Simulation summary

Co2W (Fd-3m) (spin-polarized, FM) was studied in TM (remark: doubtful: it includes the strain energy of another functional's geometry), where its ΔHf equals 0.03 eV per atom.
Sr2GeO4 (Fddd) (+1.6% uniaxial strain along [100], other dimensions held) was studied in DFT-LDA, where its computed band gap Eg equals 3.29 eV.
Within SevenNet-0 (machine-learned potential), AgSe2Y (R-3m) is found to have a C44 of 3.53 GPa, a ν (Hill average) of 0.427, a longitudinal sound speed in the polycrystalline material of 3.407 km s⁻¹, a transverse wave speed cT in a polycrystalline solid of 1.215 km s⁻¹ and a Debye temperature ΘD from the average sound velocity of 141.7 K.
Within HSE06 hybrid DFT, LaO4Rb2Y (P2/m) is found to have a computed band gap Eg of 4.61 eV.
Within optB88-vdW, GeO3Zn (P21/m) is found to have a conduction-band effective mass of 0.30 m₀.
Within WC, FeMnSnV (F-43m) is found to have an electronic density of states near the Fermi level (within about 0.2 eV) of 0.247 states/eV per atom and an average Fermi velocity of 2.259 10⁵ m/s.
Within BLYP, As2Co6La (P4/mmm) is found to have a net magnetization of 1.08 μB/atom.
wurtzite SeZn (P63mc) (hexagonal wurtzite as starting point) was studied in r2SCAN meta-GGA, where its ΔHf equals -0.84 eV per atom. In experiments on SeZn (F-43m), the formation enthalpy is -170 kJ/mol (give or take 0.022, at room temperature, by oxide-melt solution calorimetry).
MgCdHg2Se4 (P-1) (+2.4% biaxial strain in the (010) plane, other dimensions held) was studied in r2SCAN meta-GGA, where its mean nearest-neighbour (NN) spacing equals 2.533 Å, its shortest bond length from Hg to its first coordination sphere equals 2.495 Å and its maximum first-shell Hg–neighbour separation r_max equals 2.500 Å.
BaZrO3 (I4/mcm) (+6.75% shear strain between [100] and [001]) was studied in evGW@r2SCAN, where its strong-absorption edge at α = 10 × 10⁴ cm⁻¹ equals 5.961 eV, its optical reflectivity at a wavelength of 589 nm equals 12.47 %, its n(589 nm) equals 2.092, its imaginary part of the refractive index at 589 nm equals 0.000, its n(193 nm) equals 2.729 and its imaginary part of the refractive index at 193 nm equals 0.356.
La3RuSn (Pm-3m) (at 4 GPa) was studied in LDA+SOC, where its electronic density of states near the Fermi level (within about 0.2 eV) equals 0.589 states/eV per atom.
H4PtSr (Immm) was studied in DFT-LDA (remark: without LO-TO splitting), where its top zone-centre optical mode equals 2118 cm⁻¹.